Calculated properties

With DFT (r2SCAN), we obtain for SrTa2O6 (P63/mcm) a volume per atom of 15 Å³/atom. Experimentally, SrTa2O6 (Pnma) has a volume of 13.12 Å³/atom (diffraction). Calculations on cubic Ni4MgCa (No. 216) with DFT (r2SCAN) yield a volume per atom of 14 Å³/atom. With DFT (r2SCAN), we obtain for CrAsS (P21/c) a volume per atom of 18 Å³/atom. With r2SCAN+rVV10, we obtain for tetragonal CuTiGe (No. 139) a volume per atom of 14 Å³/atom.